B2 ZrRu by PBEsol → volume per atom 16.9 Å³ per atom [measured: volume 17.16 Å³/atom (diffraction)]
rock salt calcium selenide (Fm-3m, cubic), biaxially strained by +1% in the (001) plane by PBEsol → volume per atom 25.7 Å³ per atom
cubic B4PN3 (P-43m, cubic) by PET-OMat-S (machine-learned potential) → volume per atom 7.4 Å³ per atom
TaNbSi2 (P-6m2) by r2SCAN → volume per atom 20.7 Å³ per atom
tetragonal In2GaAs2Sb (I-4m2, tetragonal) by r2SCAN → volume per atom 28.6 Å³ per atom
CsCl-type cesium bromide by PET-OMAD-S (machine-learned potential) → volume per atom 38.1 Å³ per atom
B1 quicklime, P = 8 GPa by PBEsol → volume per atom 12.8 Å³ per atom [measured: CaO (Fm-3m) at ambient pressure: volume 13.92 Å³/atom (298 K, diffraction)]
HfMoC (P3m1) by r2SCAN → volume per atom 14.1 Å³ per atom
tetragonal ordered W0.25Mo0.75 (P4/mmm, tetragonal) by PBEsol → volume per atom 15.4 Å³ per atom
half-Heusler niobium iron antimonide, P = 6 GPa by PBEsol → volume per atom 16.5 Å³ per atom
rock-salt NbC (Fm-3m) by SCAN → volume per atom 11.4 Å³ per atom [measured: volume 11.16 Å³/atom (diffraction)]
trigonal ordered Cd0.5Zn0.5Te (P3m1, trigonal) by LDA → volume per atom 29.5 Å³ per atom
tetragonal ordered Ge0.75Si0.25 (P-4m2, tetragonal), under uniaxial strain of +3% in the [001] direction by Tersoff (force field) → volume per atom 22.2 Å³ per atom
hexagonal LaHg2 (P6/mmm, hexagonal) by PET-MAD-S 1.6 (machine-learned potential) → volume per atom 26.5 Å³ per atom [measured: volume 25.83 Å³/atom (diffraction)]
tetragonal Zr2HfCN2 (I4/mmm, tetragonal) by vdW-DF-cx → volume per atom 12.1 Å³ per atom
face-centered cubic metallic lead, P = 4 GPa by AM05 → volume per atom 28.7 Å³ per atom [measured: Pb (Fm-3m) at ambient pressure: volume 30.32 Å³/atom (diffraction)]